Computed values

With revPBE, we obtain for tetragonal Ti₂HfCN₂ (I4mm) (remark: doubtful: it includes the strain energy of another functional's geometry) a formation energy per atom of -1.49 eV/atom.
With SCAN, we obtain for LiNbO3-type lithium metatantalate (remark: doubtful: it includes the strain energy of another functional's geometry) a formation energy per atom of -2.98 eV/atom. As measured, LiTaO3 (R3c) has a formation enthalpy of -1416 kJ/mol (rhombohedral, powder, 298 K, oxide melt solution calorimetry with thermochemical cycle).
With GGA-PBE, we obtain for monoclinic ScCr₂Si₂ (P2/c) a formation energy per atom of -0.40 eV/atom.
With SevenNet-l3i5+D3(BJ) (machine-learned potential), we obtain for rhombohedral TiYSc₂O₆ (R32) a formation energy per atom of -3.24 eV/atom.
Calculations on tetragonal Sr₃HfRuO₇ (I4mm) with r2SCAN meta-GGA (remark: doubtful: it includes the strain energy of another functional's geometry) yield a formation energy per atom of -2.92 eV/atom.
With GGA-PBE, we obtain for Re2HgGa (P4/mmm) (remark: doubtful: it includes the strain energy of another functional's geometry) a formation energy per atom of 0.72 eV/atom.
With rSCAN, we obtain for orthorhombic ordered Ba₀.₅Sr₀.₅TiO₃ (Imm2) (remark: doubtful: it includes the strain energy of another functional's geometry) a formation energy per atom of -3.40 eV/atom.
With optB88-vdW, we obtain for rhombohedral RuIrNiAl (R3m) a formation energy per atom of -0.15 eV/atom.
Calculations on Zn2HgS2Se (Cm) with MACE-MPA-0 (machine-learned potential) yield a formation energy per atom of -0.56 eV/atom.
Calculations on tetragonal ordered Sr₀.₅Ca₀.₅HfO₃ (P4/mmm) with MACE-MPA-0 (machine-learned potential) yield a formation energy per atom of -3.46 eV/atom.
With GGA-PBE, we obtain for wurtzite Si₀.₅Ge₀.₅ (P6₃mc) a formation energy per atom of 0.05 eV/atom.
Calculations on PdCuAl2 (P-3m1) with GGA-PBE yield a formation energy per atom of -0.32 eV/atom.
With GGA-PBE, we obtain for trigonal NbSiC₂ (P3m1) (remark: doubtful: it includes the strain energy of another functional's geometry) a formation energy per atom of 0.05 eV/atom.
Calculations on tetragonal AgBi₂ (I4/mmm) with WC (remark: doubtful: it includes the strain energy of another functional's geometry) yield a formation energy per atom of 0.11 eV/atom.
Calculations on trigonal Sn₂Si₄CGe₅ (P3m1) with PET-OMat-S (machine-learned potential) yield a formation energy per atom of 0.34 eV/atom.
Calculations on orthorhombic TlRbAu₂O₄ (Amm2) with DFT-LDA (remark: doubtful: it relaxed to a cell whose proportions differ from the given one's by over 8%) yield a formation energy per atom of -0.78 eV/atom.
Calculations on hexagonal ZrNbB₄ (P6/mmm) with WC yield a formation energy per atom of -0.97 eV/atom.
With r2SCAN+D3(BJ), we obtain for hexagonal ordered GaTe₀.₅Se₀.₅ (P6₃mc) a formation energy per atom of -0.52 eV/atom.
Calculations on orthorhombic Ta₂TiVC₄ (Pmmm) with LAK (remark: doubtful: it includes the strain energy of another functional's geometry) yield a formation energy per atom of -0.70 eV/atom.
With GGA-PBEsol, we obtain for Ba2ZrTiO6 (P4/mmm) (remark: doubtful: it includes the strain energy of another functional's geometry) a formation energy per atom of -3.26 eV/atom.
With GGA-PBE, we obtain for trigonal W₂Cr (P-3m1) a formation energy per atom of 0.44 eV/atom.
With DFT-LDA, we obtain for trigonal CuBiPCl (P3m1) a formation energy per atom of -0.26 eV/atom.
Calculations on monoclinic Ga₂AlNAs₂ (Cm) with vdW-DF-cx yield a formation energy per atom of -0.41 eV/atom.
Calculations on monoclinic ordered GeS₀.₂₅Se₀.₇₅ (Pm) with DFT-LDA (remark: doubtful: it includes the strain energy of another functional's geometry) yield a formation energy per atom of -0.24 eV/atom.
With GGA-PBE, we obtain for orthorhombic Tb₂NiB₁₀ (Pbam) a formation energy per atom of -0.52 eV/atom.
Calculations on rhombohedral Y₂Sc₃Al₂N₇ (R3m) with PW91 (remark: doubtful: it includes the strain energy of another functional's geometry) yield a formation energy per atom of -1.83 eV/atom.
Calculations on orthorhombic MnFePtNi₉ (Amm2) with WC (remark: doubtful: it includes the strain energy of another functional's geometry) yield a formation energy per atom of -0.07 eV/atom.
Calculations on a 2D sheet of Bi₂InSbSe₆ with r2SCAN meta-GGA yield a formation energy per atom of -0.43 eV/atom.
Calculations on NbReS3Te (P3m1) with PBE+D3(BJ) yield a formation energy per atom of -0.67 eV/atom.
With GGA-PBEsol, we obtain for CuAu-ordered Ga₀.₅Al₀.₅N (P-4m2) a formation energy per atom of -1.01 eV/atom.
Calculations on rhombohedral Zn₄SnSe₄Te (R3m) with GGA-PBE yield a formation energy per atom of -0.42 eV/atom.
Calculations on CsScSeTe (Pmm2) with GGA-PBE yield a formation energy per atom of -1.21 eV/atom.